Simulation summary

CdZnV4O8 (F-43m) | LDA | total magnetic moment per atom 0.14 Bohr magnetons per atom
orthorhombic La₃Sc (Imm2), +2.4% [010] uniaxial strain, lateral dimensions fixed | BLYP | ⟨vF⟩ 1.825 10⁵ m/s | energy relative to the unstrained structure 3.241 meV atom⁻¹ | axial stress under uniaxial loading (tensile positive) 1.284 GPa
monoclinic Zn₂SiGeSb₄ (Pc) | MS2 (remark: doubtful: the gap is so narrow that the bands may be inverted) | hole effective mass (harmonic mean over directions) 0.097 m0
monoclinic Ti₂PdNiSi₄ (Pm), at 3 gigapascals | PBEsol | DOS within ~0.2 eV of EF 0.442 states/eV per atom
cubic strontium titanate (Pm-3m), +1% biaxial strain parallel to (110) | PBE | energy relative to the unstrained structure 2.426 meV atom⁻¹ | average in-plane stress (σxx + σyy)/2 (tensile > 0) 3.377 GPa
trigonal MgZn₅O₆ (P3m1), +2% biaxial strain parallel to (0001) | PBEsol | calculated direct band gap 0.945 eV
monoclinic Fe₄As₂O₉ (P2₁/c) | PBE+U | total magnetic moment per atom 0.00 Bohr magnetons per atom
layered LiCoO2 (R-3m) | SevenNet-0 (machine-learned potential) | average volume per atom 8.2 Å³/atom; vs expt.: volume 8.06 Å³/atom (diffraction)